Cd2MgTe4Zn in Cm; r2SCAN; average volume per atom: 33 Å³/atom
Na2O in Fm-3m, -1.2% uniaxial strain along [111]; PET-OMat-S+D3(BJ) (machine-learned potential); average volume per atom: 14 Å³/atom; vs measured: unstrained Na2O (Fm-3m): volume 14.25 Å³/atom (diffraction)
Fe2OS in P3m1; PBEsol (remark: not the ground state; doubtful); average volume per atom: 12 Å³/atom
Mo4S3Se5 in Cm, -1% uniaxial strain along [010]; rev-vdW-DF2; average volume per atom: 19 Å³/atom
AsIn2P in P-4m2, -1.2% biaxial strain in the (001) plane; PET-MAD-S 1.6+D3(BJ) (machine-learned potential); average volume per atom: 26 Å³/atom
As2Ga2InSb in P3m1; PBE+D3; average volume per atom: 27 Å³/atom
K2AgAs in P63/mmc; PET-MAD-S 1.6 (machine-learned potential); average volume per atom: 29 Å³/atom; vs measured: K2AgAs (C2221): volume 29.86 Å³/atom (diffraction)
Al4As3P in Amm2; PBE; average volume per atom: 23 Å³/atom
AgF6Na5 in P2/m, +0.8% uniaxial strain along [100]; PBE; average volume per atom: 14 Å³/atom
B1 MgS; PET-OMAD-S (machine-learned potential); average volume per atom: 17 Å³/atom; vs measured: volume 17.61 Å³/atom (diffraction)
wurtzite BeO in P63mc, +1% uniaxial strain along [11-20]; PBEsol; average volume per atom: 7 Å³/atom; vs measured: unstrained BeO (P63mc): volume 6.90 Å³/atom (diffraction)
HfGeO4 in I41/a, +3% biaxial strain in the (001) plane; PBEsol; average volume per atom: 11 Å³/atom; vs measured: unstrained HfGeO4 (I41/a): volume 10.34 Å³/atom (diffraction)
InPPt5 in P4/mmm; PET-OMAD-S (machine-learned potential); average volume per atom: 16 Å³/atom
B3GaP4 in Amm2, Ima2 order; GFN1-xTB (tight binding); average volume per atom: 15 Å³/atom
Ba2O6TiZr in Fm-3m, at 5 GPa; r2SCAN; average volume per atom: 13 Å³/atom
GeS4Sn in P-421m; MACE-MPA-0+D3(BJ) (machine-learned potential); average volume per atom: 21 Å³/atom
orthorhombic ZnSiN2 in Pna21, +3% uniaxial strain along [010]; PBE+D3(BJ); average volume per atom: 10 Å³/atom
Ta3VS10 in Pm; PBEsol; average volume per atom: 26 Å³/atom
Cd4Ni2Se3Te3 in Pm; SevenNet-l3i5 (machine-learned potential); average volume per atom: 28 Å³/atom
body-centered cubic Pd; GFN1-xTB (tight binding); average volume per atom: 16 Å³/atom; vs measured: Pd (Fm-3m): volume 14.75 Å³/atom (diffraction)
Cu3Se2 in Cmm2, -2.4% biaxial strain in the (001) plane; vdW-DF-C09; average volume per atom: 17 Å³/atom; vs measured: unstrained Cu3Se2 (P-421m): volume 17.54 Å³/atom (diffraction)
Mo2N6TaW3 in P3m1, +1.6% biaxial strain in the (0001) plane; r2SCAN; average volume per atom: 11 Å³/atom
AgPd in P-6m2; revPBE; average volume per atom: 17 Å³/atom
MoP2V in P3m1; r2SCAN; average volume per atom: 14 Å³/atom